Computed values

monoclinic RuGe2 in C2/m, No. 12; PET-MAD-S 1.6 (machine-learned potential); bulk elastic modulus 137 GPa
chalcopyrite CuGaTe2; hybrid DFT (HSE06); length of lattice vector a 6.063 Å; c-axis lattice parameter 12.03 Å; crystallographic density Dx 5.834 g/cc; ⟨dNN⟩ 2.607 Å; average distance d_avg from Cu to the 4 nearest atoms 2.595 Å [measured: a = 6.019, c = 11.931 Å (polycrystal, 99% dense, powder XRD), density 5.87 g/cm³ (chalcopyrite)]